enargite-type Cu3PS4: theory against experiment

Volume: measured: 17.52 Å³/atom (diffraction) | calculated: vdW-DF3-opt2 17.26 Å³/atom; SevenNet-l3i5+D3(BJ) (machine-learned potential) 16.7 Å³/atom; LDA 16.23 Å³/atom; r²SCAN0 17.35 Å³/atom; r²SCAN+D4 16.88 Å³/atom; revPBE 18.09 Å³/atom; HSE06 17.6 Å³/atom; revTPSS 17.14 Å³/atom; PBEsol 16.73 Å³/atom; PBE0 17.57 Å³/atom; OFR2 16.95 Å³/atom; BEEF-vdW 18.05 Å³/atom; PBE 17.61 Å³/atom; PET-MAD-S 1.6+D3(BJ) (machine-learned potential) 16.84 Å³/atom
Highest zone-center phonon (calculated without LO-TO splitting): measured: 539 cm⁻¹ (298 K, A' mode, IR and Raman) | calculated: PBEsol 490.8 cm⁻¹; r²SCAN+D3(BJ) 508.5 cm⁻¹; r2SCAN 497 cm⁻¹